Simulation summary

r²SCAN predicts that LiMg2Ga3 intermetallic (Cmmm) has an E_form of -0.20 eV/atom. HSE gives Cs2PbO3 (cesium lead oxide) (Cmcm) an E_form of -1.14 eV/atom. GGA-PBEsol predicts that TbInTa2O8 (P2) has an E_form of -2.85 eV/atom. r²SCAN gives Lu2ScRhC4 (lutetium scandium rhodium carbide) (Immm) an E_form of -0.54 eV/atom. GGA-PBEsol gives LiYCu4 intermetallic (F-43m) an E_form of -0.19 eV/atom. r2SCAN+rVV10 gives Na2LiNbS4 (sodium lithium niobium sulfide) (I-4) an E_form of -1.28 eV/atom. HSE gives Li2HgSiTe4 (I-4) an E_form of -0.57 eV/atom. r²SCAN gives MgGe2O4 (P2/m) an E_form of -1.98 eV/atom. Experimentally, Bi2TeSe2 (R-3m) has a formation enthalpy of -128 kJ/mol, or -0.265 eV/atom. r2SCAN+D3 gives skippenite (Bi2TeSe2) (R-3m) an E_form of -0.35 eV/atom. GGA-PBEsol predicts that Li2PdGe (lithium palladium germanide) (F-43m) has an E_form of -0.56 eV/atom. r²SCAN predicts that KVF6 (potassium hexafluorovanadate(V)) (R-3) has an E_form of -3.09 eV/atom. r²SCAN gives Y2CBi (P63/mmc) an E_form of -0.73 eV/atom. r²SCAN predicts that NaCdF3 (Cmcm) has an E_form of -2.64 eV/atom. r²SCAN predicts that Pb6O(BO3)3F (Pbcm) has an E_form of -1.89 eV/atom. r²SCAN gives CuZr3Te6 (copper zirconium telluride) (P2_1/m) an E_form of -0.92 eV/atom. When SbOCl (P21/c) is measured, the formation enthalpy is -374 kJ/mol. r²SCAN predicts that SbOCl (antimonyl chloride) (Pnma) has an E_form of -1.26 eV/atom.